AlGa2NAs2 in I-4m2, #119, under 5 GPa by PBEsol => computed band-gap energy 0.00 eV
Co2Al2Si (cobalt aluminum silicide) in P-3m1, #164, -2% [0001] uniaxial strain by PBEsol+DMFT => computed band-gap energy 0.00 eV
CaTaNbO6 (calcium tantalum niobium oxide) in Cm, #8 by HSE06 => computed band-gap energy 5.42 eV
Y2ScInN4 (yttrium scandium indium nitride) in P4/mmm, #123, (001) biaxial strain, ε = -0.5% by HSE06 => computed band-gap energy 0.80 eV
GeSe2O6 in P21/c, +1% biaxial strain in the (100) plane, other dimensions held by r²SCAN => computed band-gap energy 4.63 eV; vs observed: unstrained GeSe2O6 (P21/c): band gap 5.27 eV (powder, optical diffuse reflectance)
AgCuSc2Se4 in I-42m, -0.75% uniaxial strain along [001] by r²SCAN => computed band-gap energy 1.51 eV
Pb2SnBr6 (lead tin bromide) in R-3m, #166, under 4 GPa by HSE06 => computed band-gap energy 2.64 eV
TlNaSSe in I2_12_12_1, #24 by HISS+SOC => computed band-gap energy 2.06 eV